Pb₂HfTiO₆ (space group Amm2) by RPBE (remark: doubtful) -> mean electron mass 1.10 electron masses
SrPbTi₂O₆ (space group Pmm2), uniaxial [010] strain of +2.4% by SevenNet-l3i5 (machine-learned potential) -> energy relative to the unstrained cell 2.842 meV/atom, uniaxial stress, positive in tension 2.758 GPa
Hf4TiCN4 (space group R3m) by SevenNet-0 (machine-learned potential) -> energy of formation -1.6 eV per atom
trigonal Se (space group P3₂21) by PET-OMat-S (machine-learned potential) -> volume 30 Å³ per atom [experimental value: volume = 27.10 Å³/atom (diffraction)]
Li₂PbTa₂O₇ (space group I4/mmm) by r2SCAN -> volume 12 Å³ per atom
Hf₄Al₂CN (space group P3̄m1), +1% (0001) biaxial strain by PBEsol -> density of states within about 0.2 eV of the Fermi level 0.355 states/eV per atom, energy relative to the unstrained cell 2.675 meV/atom, mean in-plane stress, positive in tension 2.677 GPa
cubic CoZrF6 (space group Fm-3m), +2% biaxial strain in the (110) plane by HSE03 -> computed band gap 4.0 eV
Ba₂ZrTiO₆ (space group P4/mmm), uniaxial [110] strain of -1% by rigid-ion Morse (force field) -> energy relative to the unstrained cell 1.083 meV/atom, uniaxial stress, positive in tension -2.514 GPa
Hf2ZrO6 (space group P-3m1) by GW (G0W0 from PBE) -> computed band gap 5.1 eV
ScInAl₂N₄ (space group P4/mmm) by LDA (remark: doubtful: it includes the strain energy of another functional's geometry) -> energy of formation -1.2 eV per atom
FePt2Ni (space group P4/mmm) by PET-OMat-S (machine-learned potential) -> energy of formation -0.2 eV per atom
Au3AgCu4Sn4 (space group Amm2) by r2SCAN (remark: doubtful: it includes the strain energy of another functional's geometry) -> energy of formation 0.0 eV per atom